DFT results

At the DFT (r2SCAN) level, LaYSc2O6 (Cm) (+0.75% axial strain in the [100] direction) shows a longest Y bond length in the first coordination shell of 2.439 Å and an average lateral strain of -0.146 %.
At the DFT (PBEsol) level, Ru2CuAl6 (C2/m) ([010], [100] shear strain component = +3%) (remark: doubtful) shows a shear stress τ of 3.990 GPa.
According to PET-OMAD-S (machine-learned potential), InGaSb2 (P3m1) has a G_H of 21.23 GPa, a VRH Young's modulus of 54.83 GPa, a second-order elastic constant C11 of 71.56 GPa, a second-order elastic constant C12 of 32.09 GPa, a second-order elastic constant C13 of 24.35 GPa and a second-order elastic constant C33 of 90.10 GPa.
At the rev-vdW-DF2 level, Sc2Ge2Te5 (P-3m1) ((0001) biaxial strain, ε = -1%) shows a cell length a of 4.129 Å, a lattice parameter c of 17.18 Å, a density of 5.717 g/cm^3, a mean nearest-neighbor separation of 2.906 Å, a distance from germanium to the closest atom in its first coordination shell of 2.951 Å and a longest Ge bond length in the first coordination shell of 2.979 Å.
At the MEAM (force field) level, NiAl (R-3m) (-1.6% uniaxial strain along [1-100]) shows a V/N of 13 Å³/atom. Experiment gives unstrained NiAl (Pm-3m) a volume of 11.96 Å³/atom (diffraction).
At the MACE-MPA-0 (machine-learned potential) level, AlB2-type CrB2 (at 4 gigapascals) shows a V/N of 7 Å³/atom. Experimentally, CrB2 (P6/mmm) at ambient pressure has a volume of 7.82 Å³/atom (diffraction).
According to DFT (PBEsol), MnIrPt4Al2 (R-3m) has a V/N of 15 Å³/atom.
At the DFT (PBEsol) level, HfGe2SiO8 (Pmmm) (remark: doubtful: it includes the strain energy of another functional's geometry) shows a ΔE_f of -2.3 eV/atom.
According to DFT (r2SCAN), MnSnCl6 (R3) (+1% biaxial strain in the (0001) plane) has a net spin moment of 0.6 Bohr magnetons per atom.
According to DFT (r2SCAN), In3Al3N5P (P3m1) (+2.4% biaxial strain in the (0001) plane) has a V/N of 15 Å³/atom.
According to HSE06@PBE, Hf3Si3N8 (R3) has a computed minimum direct band gap of 4.092 eV.
According to PBE+D3(BJ), Ga2TeSe (P6_3mc) has a lowest optical phonon frequency at Γ (imaginary shown as negative) of 17.30 cm^-1.